Simulation summary

| crystal | symmetry | system | functional | calculated smallest direct gap [eV] | measured |
|---|---|---|---|---|---|
| HfS3 (hafnium trisulfide) | No. 11 | -3% [001] uniaxial strain, lateral dimensions fixed | HSE06@PBE | 1.982 | HfS3 (monoclinic ZrSe3-type, P21/m): smallest direct gap = 2.3 eV (nanostructure, UV-vis-NIR absorption) |